MS-PBEl run on BaCaPt2N2 (P-4m2, No. 115) finished: V/N = 19.1 Å³/atom
AM05 run on chalcopyrite CuGaS2 (I-42d, No. 122) finished: formation energy per atom = -0.56 eV per atom
optPBE-vdW run on Ga2Al3P5 (Cm, No. 8) finished: V/N = 21.0 Å³/atom
r2SCAN run on In2Al3As2Sb3 (R3m, No. 160) finished: unit-cell parameter a = 4.341 Å, c = 53.31 Å, density ρ = 4.728 g/cm^3, average distance from each atom to its closest neighbor = 2.610 Å
HSE06 run on Cs2PdBr3Cl (Amm2, No. 38) finished: computed lowest direct bandgap = 2.970 eV
HSE06 run on CdTaN2 (P4/mmm, No. 123) finished: DOS within ~0.2 eV of EF = 0.201 states/eV per atom, Fermi-surface average of vF = 8.190 10⁵ m/s
r2SCAN run on RbKNaRhH6 (P3m1, No. 156) finished: unit-cell parameter a = 5.944 Å, c = 5.604 Å, density ρ = 2.484 g/cm^3, average distance from each atom to its closest neighbor = 1.961 Å
GFN1-xTB (tight binding) run on GaN (P42/mnm) finished: V/N = 13.6 Å³/atom [experiment: GaN (P63mc): volume = 11.52 Å³/atom (diffraction)]
LDA run on WMo3S6Te2 (P3m1), +2.4% biaxial strain in the (0001) plane (remark: doubtful: the gap is so narrow that the bands may be crossed or inverted) finished: computed lowest direct bandgap = 1.039 eV
r2SCAN run on polar orthorhombic ZrO2 finished: density ρ = 5.986 g/cm^3, average distance from each atom to its closest neighbor = 2.068 Å, unit-cell parameter a = 5.287 Å, cell parameter along the b axis = 5.073 Å, c = 5.098 Å, average Zr-site bond length (7 nearest neighbors) = 2.166 Å [experiment: a = 5.26, b = 5.068, c = 5.077 Å (diffraction, on the paper's own axes); ZrO2 (phase not stated): density = 5.89 g/cm³]
MACE-MPA-0+D3(BJ) (machine-learned potential) run on Y2O2BrI (P4mm, No. 99) (remark: doubtful: it relaxed to a cell whose proportions differ from the given one's by over 8%) finished: V/N = 20.8 Å³/atom
r2SCAN run on SrCO3 (Ama2) finished: formation energy per atom = -2.42 eV per atom [experiment: SrCO3 (Pnma): formation enthalpy = -1218.4 kJ/mol, or -2.5255 eV/atom (298 K)]